DFT results

At the LDA level, Ba2FeNbO6 (P4/mmm) (remark: not the ground state) shows a magnetic moment of 0.4 μB/atom.
According to PET-OMAD-S (machine-learned potential), AlN has a softest optical mode frequency at q = 0 (negative if unstable) of 225.3 cm-1.
At the PBE+D3 level, MgGa2As2 (No. 65) (remark: doubtful: the k-mesh, or the interpolation on it, may be too coarse) shows a DOS within ~0.2 eV of EF of 0.391 states/eV per atom.
According to MACE-MPA-0 (machine-learned potential), Zr3O (No. 182) (-0.5% uniaxial strain along [11-20]) has a mean atomic volume of 18 Å³ per atom. In the lab, unstrained Zr3O (R-3c) shows a volume of 17.83 Å³/atom (diffraction).